First-principles data

* orthorhombic Ca₂CdBi₂ (Cmc2₁), (1 0 0) face, t_film = 7.1 Å: HSE computed E_gap 0.39 eV
* orthorhombic silicon disulfide (Ibam), rhodium replacing silicon, x_Rh = 6.25%: r2SCAN+rVV10 total magnetic moment per cell 0.999 μ_B, maximum spin magnetic moment on a single atom 0.471 μ_B
* CoAu5, (101) film, about 11 Å thick ({331} on the underlying cubic axes): HSE magnetization M 0.37 μB per atom
* tetragonal NbWGeSi₃ (P4mm), neutral germanium vacancy, 24-atom cell, chemical potentials of the pure elements: MS-PBEl (remark: doubtful: it includes the strain energy of another functional's geometry) formation enthalpy 2.95 eV
* Pd2Ge3 (Pnma), (001) surface, 6.3 Å film: optB88-vdW N(E) within ~0.2 eV of EF 0.479 states/eV per atom
* hexagonal CeSeH (P6₃/mmc), tellurium replacing selenium, sublattice concentration 1/8: r²SCAN total magnetic moment per cell 7.999 μ_B, maximum spin magnetic moment on a single atom 0.969 μ_B
* trigonal GeBi₄Te₇ (P3̄m1): HSE computed maximum gap around the Fermi energy 0.964 eV, computed gap between the highest occupied and lowest unoccupied levels 0.964 eV; vs expt.: band gap 0.17 eV (layered, alternating Bi2Te3 quintuple and GeBi2Te4 septuple layers, PbBi4Te7 type, single crystal, 23 K, ARPES)
* trigonal MoAlN₂ (P3m1): GGA-PBEsol formation energy from the elements -0.70 eV per atom
* orthorhombic Ti₅Si₂Bi (Fmmm), lead replacing silicon, sublattice concentration 1/8: r²SCAN lattice constant a 9.481 Å, unit-cell edge length b 9.547 Å, length of lattice vector c 12.23 Å, average distance from the impurity site to the 9 nearest atoms 2.774 Å, relative change in mean atomic volume 2.289 %
* cubic Mg₃CTe (Pm3̄m): r²SCAN lattice constant a 4.467 Å, calculated density 3.959 g/cm3, ⟨dNN⟩ 2.419 Å, average distance from C to its 6 nearest neighbors 2.234 Å
* Cu4TiTe4 (I-42m), Bi substituting for Te, 1 in 16: r²SCAN lattice constant a 5.947 Å, length of lattice vector c 12.12 Å, average distance from the impurity site to the 5 nearest atoms 2.669 Å, relative change in mean atomic volume 0.230 %
* tetragonal Cs₂SnCl₂At₂ (I4/mmm): HSE lattice constant a 5.672 Å, length of lattice vector c 19.62 Å, calculated density 4.606 g/cm3, ⟨dNN⟩ 3.222 Å, closest atom–atom distance 2.836 Å